DFT results

ordered ZnSe0.5Te0.5 (P3m1, No. 156) was studied in LDA (remark: doubtful: it includes the strain energy of another functional's geometry), where its formation energy equals -0.5 eV/atom.
Within AM05, Heusler TiFe2Sn (-1.6% biaxial strain in the (001) plane) is found to have a density of states within about 0.2 eV of the Fermi level of 0.267 states/eV per atom and a mean Fermi velocity of 1.607 10⁵ m/s.
Pb2Sc2Te5 (Cm, No. 8) was studied in PBEsol, where its density equals 6.686 g/cm³, its mean distance to the nearest neighbour equals 2.929 Å, its lattice constant a equals 13.33 Å, its lattice constant b equals 6.145 Å, its lattice constant c equals 9.516 Å and its β of the conventional cell equals 133.3 °.
Within PBEsol, CoNiSi (Amm2, No. 38) (on the lattice of PtNiSi) is found to have a calculated band gap of 0.0 eV.
Within PBE+D3(BJ), ordered ZrS1.5Se0.5 (P3m1, No. 156) is found to have a bulk modulus of 39 GPa.
h-BN (P63/mmc) (at 3 GPa) was studied in GFN1-xTB (tight binding), where its shear modulus (Hill average) equals 94.99 GPa, its Young's modulus (Hill average) equals 238.9 GPa, its elastic constant C11 equals 965.8 GPa, its elastic constant C12 equals 279.8 GPa and its elastic constant C13 equals 9.21 GPa. Measurements on BN (cubic, F-43m) at ambient pressure find a shear modulus of 405 GPa (polycrystal, 298 K). Measurements on BN (hexagonal layered, P63/mmc) at ambient pressure find a C11 of 811 GPa (inelastic x-ray scattering). Measurements on BN (hexagonal, P63/mmc) at ambient pressure find a C12 of 150 GPa (pyrolytic). Measurements on BN (α, P63/mmc) at ambient pressure find a Young's modulus of 33.73 GPa (ceramic, 298 K, hot-pressed, perpendicular to pressing direction).
ordered W0.5Mo0.5B2 (R-3m, No. 166) (+1.5% biaxial strain in the (10-10) plane) was studied in PBEsol, where its lattice constant a equals 2.993 Å, its lattice constant c equals 42.34 Å, its density equals 9.690 g/cm³, its mean distance to the nearest neighbour equals 1.934 Å, its shortest distance from W to its first shell of neighbours equals 2.228 Å and its longest distance from W to its first shell of neighbours equals 2.406 Å.
ordered Ge0.25Si0.75O2 (Imm2, No. 44) was studied in PW91 (remark: doubtful: it includes the strain energy of another functional's geometry), where its energy relative to the Cmmm order equals 2.791 meV/atom.